WMo5 (P-3m1) by HSE12s => calculated E$_{gap}$ 0.00 eV
Nb$_2$Ti$_3$V$_4$ (P$\bar{3}$m1, trigonal), biaxially strained by +2% in the (0001) plane, cell otherwise fixed by HISS => calculated E$_{gap}$ 0.00 eV
Co$_3$Ga$_2$Mn (P$\bar{3}$m1, trigonal), 3 GPa by PBEsol+DMFT => calculated E$_{gap}$ 0.00 eV
Cu$_2$K$_2$STe (Amm2, orthorhombic), fixed Rb$_2$Cu$_2$STe cell by PBE0 => calculated E$_{gap}$ 3.14 eV
AgAlGeS$_4$ (I$\bar{4}$, tetragonal), +2% [001] uniaxial strain, lateral dimensions fixed by TASK => calculated E$_{gap}$ 2.84 eV
C$_{18}$H$_{10}$Cl$_2$O$_2$S$_2$ (P$\bar{1}$, triclinic), 2 GPa by r²SCAN50 => calculated E$_{gap}$ 4.23 eV [measured: C18H10Cl2O2S2 (P-1) at ambient pressure: optical gap 2.08 eV (295 K, optical spectroscopy)]
Ga2Te5 (Cmc21) by rev-vdW-DF2 => calculated E$_{gap}$ 0.71 eV [measured: Ga2Te5 (I4/m): smallest direct gap 1.36 eV (film, optical absorption corrected for scattering)]
Ba$_3$In$_2$O$_5$Se (P4/mmm, tetragonal) by SCAN0 => calculated E$_{gap}$ 2.52 eV